Computed values

CrNbTiN3 (space group #156) by DFT-PBEsol -> magnetic moment per atom 0.4 μB per atom
TiHfPb2O6 (space group #225), under uniaxial strain of +2.4% in the [110] direction by HSE03 -> calculated band gap E_g 3.2 eV
Pb4S3Se (space group Pm) by DFT-PBEsol -> atomic volume 26 Å³ per atom
HfZrS4, sheet by DFT-PBEsol -> calculated band gap E_g 1.0 eV
HfSi2N4 (space group #160) by DFT-PBE (remark: doubtful) -> reciprocal of the direction-averaged inverse hole effective mass 1.240 m_0
Co2Cu2AsSb (space group #99) by DFT-PBE -> E_f 0.0 eV/atom
PtWTe4 (space group #164) by PET-OMat-S (machine-learned potential) (remark: doubtful: it relaxed to a cell whose proportions differ from the given one's by over 8%) -> K_0 20 GPa
NbS2, sheet, +1.5% biaxial strain in its plane by DFT-PBEsol -> E_vac − E_F 6.1 eV
4H-PbI2 by SCAN -> calculated lowest direct bandgap 2.496 eV; vs experimental value: PbI2 (P63mc): band gap = 2.54 eV (nanostructure, 6 nm, 4 K, band-edge exciton photoluminescence peak wavelength)
InLiTe2 (space group #160) by MACE-MPA-0 (machine-learned potential) -> E_f -0.6 eV/atom
ordered ZnSe0.5Te0.5 (space group #156), under uniaxial strain of +2% in the [0001] direction by SevenNet-l3i5 (machine-learned potential) -> elastic strain energy 2.652 meV/atom, longitudinal stress in uniaxial tension (+) or compression (−) 1.588 GPa
Zr2MgN3Cl (space group #123) by DFT-r2SCAN -> atomic volume 14 Å³ per atom
TaBaSbO6 (space group #216) by MACE-MPA-0+D3(BJ) (machine-learned potential) (remark: without LO-TO splitting) -> top zone-centre optical mode 841 cm⁻¹
rocksalt CaTe, pressurized to 0.5 GPa by PW91 -> reciprocal of the direction-averaged inverse hole effective mass 0.327 m_0
CdNiSb3 (space group #107) by DFT-PBE -> calculated band gap E_g 0.0 eV
AlGa2SbAs2 (space group #156) by DFT-PBE (remark: without LO-TO splitting) -> top zone-centre optical mode 353 cm⁻¹